Compound; Symmetry; Case; Theory; Remark; Result; experimental value
RuSb2; No. 140; without spin polarization; r2SCAN+rVV10; -; "ρ_calc 9.57 g/cm3; cohesive energy (E_coh) 4.10 eV atom⁻¹; DOS at EF 0.447 per eV per atom"; RuSb2 (loellingite, Pnnm): density 9.063 g/cm³ (298 K)
Bi2ZrSnS6; Cmc21; -; r2SCAN+rVV10; -; volume per atom 25.8 Å^3/atom; -
AlMgCuTe3; No. 17; -; r2SCAN+rVV10; -; magnetic moment 0.00 μB per atom; -
MnDySi; No. 129; -; DFT-r2SCAN; 4f moments left out; magnetic moment 0.00 μB per atom; -
CoLi3H6(20-1) surface; No. 12; without spin polarization; DFT-r2SCAN; -; γ_surf 0.48 J/m2; -
Cu2O4Se; No. 76; -; r2SCAN+U; -; volume per atom 12.1 Å^3/atom; -
AlPdMn; No. 194; double counting: fixed, kelvin: 600; PBEsol+DMFT at 600 K with a fixed double counting, paramagnetic; -; "DMFT gap in the paramagnetic phase 0.0 eV; max. long-lived local moment mz (DMFT, PM phase) 3.70 μ_B; largest unscreened (instantaneous) local moment along one axis within DMFT 3.78 μ_B"; -
RhCo4(101) surface; No. 87; -; DFT-r2SCAN; -; γ_surf 2.48 J/m2; -
AgCaSe2; No. 227; -; DFT-r2SCAN; -; magnetic moment 0.17 μB per atom; -
RuAu2Se3; No. 29; -; r2SCAN+rVV10; -; volume per atom 18.9 Å^3/atom; -
BiIr5; No. 147; -; DFT-r2SCAN; -; enthalpy of formation 0.03 eV atom⁻¹; -
ZrAl2O5; No. 59; -; r2SCAN, Reuss's bound at 300 K; -; r2SCAN Reuss-averaged bulk modulus at 300 K 149.5 GPa; -
Nb3InO6; No. 14; -; DFT-r2SCAN; -; magnetic moment 0.00 μB per atom; -
AlMgCsF6; No. 74; -; G0W0 with the Bethe-Salpeter equation (from r2SCAN); -; "lowest zero-momentum exciton energy EX (G0W0/BSE) 10.79 eV; computed excitonic binding energy entering the optical bandgap 1.50 eV"; -
AlFe2B2; No. 55; -; DFT-r2SCAN; -; "largest local moment 1.58 μ_B; μ_0M_s 0.78 T; magnitude of the spin polarisation P at the Fermi energy 71 %; lowest energy among non-FM spin configurations, referenced to FM 15 meV per magnetic atom"; "AlFe2B2 (orthorhombic AlFe2B2 type, Cmmm): saturation moment per atom 0.5 μB (powder, SQUID magnetometry); AlFe2B2 (Cmmm): ordered moment 1.19 μB (powder, for Fe, 2 K, saturation magnetization per Fe atom)"
Nb4Ca3O12F2; No. 166; -; DFT-r2SCAN; -; enthalpy of formation -3.25 eV atom⁻¹; -
TiSi3; No. 51; -; DFT-r2SCAN; -; magnetic moment 0.00 μB per atom; -
CoTe; P4/nmm; -; r2SCAN+rVV10; -; magnetic moment 0.00 μB per atom; -
Ga2PdSe4; No. 58; -; r2SCAN+rVV10; -; enthalpy of formation -0.61 eV atom⁻¹; -
AlGa2InO6; No. 33; -; DFT-r2SCAN; -; "ρ_calc 5.87 g/cm3; energy above the convex hull of competing phases 44 meV per atom; cohesive energy (E_coh) 5.16 eV atom⁻¹"; -
C6Te2F12; No. 14; -; r2SCAN+rVV10; -; magnetic moment 0.00 μB per atom; -
BaLa5Ga3; P1; -; DFT-r2SCAN; the magnetic order is undecided; magnetic moment 0.04 μB per atom; -
GaS2; No. 115; -; r2SCAN+rVV10; -; volume per atom 22.7 Å^3/atom; -
IrScSbTe5; No. 12; -; r2SCAN+rVV10; -; energy above the convex hull of competing phases 57 meV per atom; -
LiRbO2; No. 12; -; DFT-HSE06; -; computed band gap 4.46 eV; -
VBa3O5; No. 140; -; r2SCAN+U; the magnetic order is undecided; magnetic moment 0.00 μB per atom; -
PdNiCl4(111) surface; No. 10; -; r2SCAN+U; -; γ_surf 0.22 J/m2; -
ScZn3AgSe5; No. 156; -; r2SCAN+rVV10; -; enthalpy of formation -0.96 eV atom⁻¹; -
RuNb2MgSe6; No. 10; -; r2SCAN+rVV10; -; volume per atom 19.8 Å^3/atom; -
GaBa2K2Ge2; No. 6; -; DFT-r2SCAN; -; volume per atom 42.8 Å^3/atom; -
IrRu2O5; No. 31; -; DFT-r2SCAN; -; "largest local moment 0.74 μ_B; μ_0M_s 0.00 T; magnitude of the spin polarisation P at the Fermi energy 0.00 %; lowest energy among non-FM spin configurations, referenced to FM -16 meV per magnetic atom"; -
MnZnN2; No. 1; -; DFT-r2SCAN; -; "largest local moment 3.04 μ_B; μ_0M_s 0.00 T; magnitude of the spin polarisation P at the Fermi energy 0.00 %; lowest energy among non-FM spin configurations, referenced to FM -17 meV per magnetic atom"; -